Simulation summary

K2PbBr6 [I4/m] by r2SCAN (remark: doubtful) -> direction-averaged hole mass mh (harmonic mean) 2.239 m₀
tetragonal rutile VO2, 90-degree spiral spin configuration by WC (remark: doubtful: differences from other cells or methods may come from unequal k-meshes, smearings or other settings) -> maximum site-projected spin moment 0.551 μB
NbV2S5Se [P3m1] by rev-vdW-DF2 -> net magnetic moment μ 0.1 μB per atom
BaMoBiO6 [P312], on the lattice of BaMoSbO6 by r2SCAN -> calculated electronic band gap 0.0 eV
Hf3Mn2Pd [P4/mmm], +1% (110) biaxial strain by PBEsol+DMFT -> maximum PM-phase persistent d-shell moment 0.299 μB, largest instantaneous d-shell moment m_inst 1.807 μB, m*/m_band 1.265
Bi4SeS2 [R-3m] by r²SCAN+SOC (remark: doubtful: it includes the strain energy of another functional's geometry) -> enthalpy of formation -0.2 eV atom⁻¹
NbVO5 [Cc], +3% [010] uniaxial strain by r²SCANh -> calculated minimum direct energy gap 3.243 eV
V2Pt2Se7Te [P3m1], ferromagnetic configuration by r2SCAN -> net magnetic moment μ 0.2 μB per atom
YScIn2N4 [R3m], +3% biaxial strain parallel to (0001), zero out-of-plane strain by r2SCAN -> direction-averaged hole mass mh (harmonic mean) 0.672 m₀, mean in-plane normal stress in the tension-positive convention 12.16 GPa
O1-NiO2, [11-20]–[1-100] shear strain: +3.38% by rev-vdW-DF2 (remark: doubtful) -> electron effective mass m* 0.74 m₀
Sr5Ag [P4/mmm] by PBEsol -> elastic stiffness constant C33 24.46 GPa, elastic stiffness constant C44 12.85 GPa, ν_VRH 0.259, vL (polycrystal) 2.883 km s⁻¹, shear sound speed (polycrystalline) 1.645 km s⁻¹, Debye temperature derived from elastic moduli 154.9 K
Mg8SSe7 [P3m1], -4.5% biaxial strain in the (0001) plane, other dimensions held by HSE06 -> calculated electronic band gap 4.0 eV
Hf3Ru2Ni [I4/mmm], I4/mmm order with 56% unlike pairs by r2SCAN -> enthalpy of formation -0.7 eV atom⁻¹
BaAlGeH [P3m1], +1.5% uniaxial deformation along [0001], cell otherwise fixed by PBEsol (remark: doubtful) -> average high-frequency dielectric constant 15.17, zero-frequency electronic refractive index (directional average) 3.895
NbRu5PtAl5 [I-4m2] by r2SCAN -> calculated electronic band gap 0.0 eV
Cs6BiSbTe6 [R3m] by HSE06 -> calculated minimum direct energy gap 1.712 eV, median optical transition energy E_med 5.319 eV
IrGa [P63/mmc] by rSCAN -> atomic volume 16 Å^3/atom; vs experimental value: IrGa (Pm-3m): volume = 13.55 Å³/atom (diffraction)
NbMo8 [I4/mmm], +1% biaxial strain parallel to (001), zero out-of-plane strain by r2SCAN -> DOS within ~0.2 eV of EF 0.534 states/eV per atom, E(ε) − E(0) 6.132 meV atom⁻¹, mean in-plane normal stress in the tension-positive convention 5.963 GPa
Hf3Ta3Si4 [Amm2], -2% uniaxial strain along [100] by PET-OMAD-S (machine-learned potential) -> atomic volume 16 Å^3/atom
Cs3Na3Sb2 [P3m1] by r2SCAN -> electron effective mass m* 0.17 m₀
WSTe [P2/m], lattice parameters set to TiSTe values by r²SCAN+SOC -> DOS within ~0.2 eV of EF 0.419 states/eV per atom
CS14 [R-3m], pressurized to 2 GPa by HSE06+BSE -> ground-state direct-exciton binding energy 1.008 eV, optical gap (lowest bright exciton) 2.714 eV
CuNi2AuIn2 [Cmmm] by r2SCAN -> DOS within ~0.2 eV of EF 0.475 states/eV per atom
LaPd3B [Pm-3m] by PBEsol+DMFT -> m*/m_band 1.026